| Compound | Symmetry | Case | Theory | Remark | Result | measured |
|---|---|---|---|---|---|---|
| Li5ReN4 | Pmmn | - | MPB, on r2SCAN+rVV10 with the gap of HSE06 | - | lower wavelength bound of a waveguide's anomalous-dispersion regime 704 nm | - |
| WFeLaCaO6 | P1 | - | r2SCAN+U | - | mean atomic volume 12.5 Å3/atom | - |
| zircon-type erbium phosphate | - | wavelength: 150, thickness: 2000, diameter: 50, bias: 5, gap: HSE06, bands: semilocal, shift: -2 | a photodiode's simulation (drift-diffusion from r2SCAN and HSE06, with an input set by hand) | with an input set by hand | photodiode cut-off frequency 1.10 GHz; quantum efficiency at a wavelength of 150 nm 100 %; bandwidth-efficiency product (BEP) 1.10 GHz; photocurrent density at saturation 91.9 A/cm² | - |
| stannite SnHgCu2Te4 | - | - | GGA-PBEsol | - | bulk modulus B0 51 GPa | - |
| Al3ScN4 | Pmn2_1 | wavelength: 670, thickness: 2500, diameter: 30, bias: 5, gap: HSE06, bands: semilocal | a photodiode's simulation (drift-diffusion, with HSE06's gap and AMSET on r2SCAN's bands) | - | quantum efficiency at a wavelength of 670 nm 0.00 %; bandwidth-efficiency product (BEP) 0.00 GHz | - |
| kesterite-type ZnCu2SiTe4 | - | - | HSE | - | theoretical band-gap energy 1.27 eV | ZnCu2SiTe4 (tetragonal, I-42m): band gap 1.47 eV |
| Sn2ZnMgSb4(101) slab | I-4 | - | r2SCAN+rVV10 | may be polar | surface energy per unit area 0.68 J/m2 | - |
| D023 Pd3Mn(114) slab | I4/mmm | - | r²SCAN | - | workfunction 4.76 eV | - |
| α-yttrium disilicate | - | - | r²SCAN | - | bulk modulus B0 101 GPa | Y2Si2O7 (γ, P21/c): bulk modulus 112 GPa (ceramic) |
| Al3YCl12(2-1-12) slab | P3_112 | - | r2SCAN+rVV10 | perhaps lowered by a distortion | surface energy per unit area 0.17 J/m2 | - |
| AlSr3Sb3 | Cmce | - | r2SCAN+rVV10 | - | phononic thermal conductivity κph parallel to the crystallographic a axis at 300 K from the BTE at the r2SCAN level 1.35 W/(m·K); κph(300 K) parallel to b from the Peierls–Boltzmann equation at the r²SCAN level 1.50 W/(m·K); lattice thermal conductivity along [001] at 300 K obtained by solving the BTE with r2SCAN force constants 1.75 W/(m·K); MFP below which phonons contribute 50% of κ_lat at 300 K (r²SCAN, BTE) 31.4 nm; r2SCAN-BTE orientationally averaged lattice thermal conductivity at 300 K in the isotopically pure limit 1.54 W/(m·K); fractional four-phonon contribution to the inverse lifetime of heat-carrying phonons at 300 K from Boltzmann transport theory at the r2SCAN level 7.0 % | thermal conductivity 1.1 W/(m K) (polycrystal, 297 K, less the electrons' part) |
| strontium digermanide | I4_1/amd | - | r²SCAN | - | magnetic moment 0.00 μB/atom | - |
| GaZn2CuTe4 | I-42m | - | Boltzmann equation in r2SCAN | - | relative coherence contribution to the lattice thermal conductivity at 300 K (BTE, r2SCAN) 1.07 %; κph anisotropy ratio (max/min, 300 K, r2SCAN-BTE) 1.01; 300 K lattice thermal conductivity (LTC) in the lowest-κ direction from r2SCAN Boltzmann transport calculations 12.13 W/(m·K); mean fractional phonon linewidth at T = 300 K from r²SCAN Boltzmann transport calculations 1.00 %; orientation-averaged phonon thermal conductivity at 300 K from r²SCAN Boltzmann transport calculations 12.22 W/(m·K) | - |
| MgBeSe2 | I-42d | (102) surface | r2SCAN+rVV10 | - | ionization energy 6.34 eV | - |
| Ru4Mg4Y5 | I4/mmm | element: Ru | a learned potential, harmonic, on a structure that the potential relaxed and DFT didn't | - | MLIP-predicted lowest ω_opt(Γ) (< 0 if imaginary) 35 cm-1; MLIP highest zone-center phonon frequency without the non-analytical correction 240 cm-1; lowest phonon frequency at cell-doubling wavevectors from a machine-learning potential (negative if imaginary) 16 cm-1; imaginary soft-mode frequency from an ML potential (most negative value, 0 if none) 0 cm-1; highest phonon frequency from a machine-learned interatomic potential 240 cm-1; mean phonon frequency ⟨ω⟩ (MLIP) 149 cm-1 | - |
| InMg2N | P6_3/mmc | - | r²SCAN | - | signed spin polarisation of the current (majority +, minority −) 0.00 %; min. plasma freq. over all directions 2.04 eV; free-carrier plasma frequency along the direction where it is highest 5.80 eV; bulk resistivity times mean free path, ρ0λ 18.7 10⁻¹⁶ Ω m²; ρ × λ (best axis) 14.1 10⁻¹⁶ Ω m²; resistivity × electron MFP, worst axis 54.3 10⁻¹⁶ Ω m² | - |
| ZnZr2N | P6_3/mmc | - | GGA-PBEsol | - | mean atomic volume 15.9 Å3/atom | - |
| SnLuSbO6 | P312 | - | Boltzmann equation in r2SCAN | - | relative coherence contribution to the lattice thermal conductivity at 300 K (BTE, r2SCAN) 1.00 %; κph anisotropy ratio (max/min, 300 K, r2SCAN-BTE) 1.19; r2SCAN phonon thermal conductivity κph in the direction of poorest heat conduction at 300 K 12.85 W/(m·K); mean fractional phonon linewidth at T = 300 K from r²SCAN Boltzmann transport calculations 0.80 %; orientation-averaged phonon thermal conductivity at 300 K from r²SCAN Boltzmann transport calculations 14.51 W/(m·K) | - |
| Y5Ge2Te2 | Cmce | (100) surface | r2SCAN+rVV10 | - | surface energy per unit area 0.60 J/m2 | - |
| V2BC(101) slab | Cmcm | - | GGA-PBEsol | - | surface energy per unit area 2.58 J/m2 | - |
| Al4GeC4 | P63mc | - | r2SCAN+rVV10 | - | E_f -0.06 eV per atom | - |
| ZnLiF3 | R3c | - | r²SCAN | - | theoretical density 4.21 g cm⁻³; energy above the lowest-energy combination of other phases 6 meV atom⁻¹; atomization energy per atom 3.95 eV per atom | - |
| Ti2CaN3 | P-3m1 | - | GGA-PBEsol | - | E_f -1.66 eV per atom | - |
| Bi4Te5S(10-14) slab | R-3m | - | r2SCAN+rVV10 | - | surface energy per unit area 0.52 J/m2 | - |